## orthorhombic URe2, (001) biaxial strain, ε = +3%
r2SCAN meta-GGA results
density of states within about 0.4 eV of the Fermi energy: 1.556 states/eV per atom
ΔE vs. the undeformed cell: 28.47 meV/atom
half-trace of the in-plane stress tensor (compression negative): 8.284 GPa

## V2TiZr2N5 in R3m, rhombohedral, +1.5% strain applied along the [0001] axis
DFT (PBEsol) results
density of states within about 0.2 eV of the Fermi energy: 0.495 states/eV per atom
ΔE vs. the undeformed cell: 1.991 meV/atom
σ (uniaxial, tension positive): 4.802 GPa

## ZrGeO4 in Cmmm, orthorhombic
SevenNet-0+D3(BJ) (machine-learned potential) results
bulk modulus B0: 205 GPa
expt.: ZrGeO4 (I41/a): bulk modulus 238 GPa

## Hf3W2C2N3 in R3m
DFT (PBEsol) results
calculated density: 14.48 g cm⁻³
mean NN distance: 2.204 Å
a-axis length: 3.194 Å
cell parameter along the c axis: 37.74 Å
⟨dNN⟩ (W site, 6-fold coordination): 2.189 Å

## Rb2InGaAs2O in Cm, monoclinic, at p = 4 GPa
GLLB-SC results
electron effective mass: 0.31 mₑ

## InPd2SnBi in C2/m, monoclinic
r2SCAN meta-GGA results
density of states within about 0.2 eV of the Fermi energy: 0.398 states/eV per atom

## PtTeO in P4/mmm
DFT (PBEsol) results
bulk modulus B0: 146 GPa

## CoIn2TiO6 in R3, rhombohedral, (0001) biaxial strain, ε = +1.5%
DFT (PBEsol) results
strain perpendicular to the (0001) plane: -1.562 %

## YBiO2Te in P21/m, monoclinic, lattice fixed to that of LaBiO2Te
LDA (VWN) results
calculated band gap: 1.1 eV

## monoclinic Nb12O29, (100) biaxial strain, ε = -1.6%
r2SCAN meta-GGA results
a-axis length: 20.95 Å
lattice parameter b: 3.755 Å
cell parameter along the c axis: 15.51 Å
calculated density: 4.628 g cm⁻³
mean NN distance: 1.858 Å
shortest O–neighbor distance in the first coordination shell: 1.748 Å
expt.: Nb12O29 (C2/m): a = 20.717 Å (diffraction, on the paper's own axes)

## CoNi4Ag3 in Cmmm, orthorhombic
PET-OMat-S (machine-learned potential) results
enthalpy of formation: 0.3 eV/atom

## stannite Cu2MnSnS4
DFT (PBEsol) results
enthalpy of formation: -0.4 eV/atom

## Sc4BSb2 in I4/mmm
r2SCAN meta-GGA results
a-axis length: 4.558 Å
cell parameter along the c axis: 14.84 Å
calculated density: 4.678 g cm⁻³
mean NN distance: 2.492 Å

## LiBi2NbO6 in P21/c, monoclinic
DFT (PBEsol) results
G_VRH: 45.93 GPa
isotropic Young's modulus in the Voigt–Reuss–Hill (VRH) scheme: 119.1 GPa
ν (Hill average): 0.296
polycrystalline longitudinal sound velocity: 4.426 km/s
shear sound speed (polycrystalline): 2.381 km/s

## Hg2Zn4S3Se3 in P3m1, trigonal
r2SCANh results
calculated smallest direct gap: 1.492 eV

## KLaSn2O6 in P4/mmm
r2SCAN meta-GGA results
G_VRH: 95.15 GPa
isotropic Young's modulus in the Voigt–Reuss–Hill (VRH) scheme: 240.3 GPa
elastic stiffness c11: 311.4 GPa
elastic stiffness c12: 85.04 GPa
elastic stiffness c13: 101.2 GPa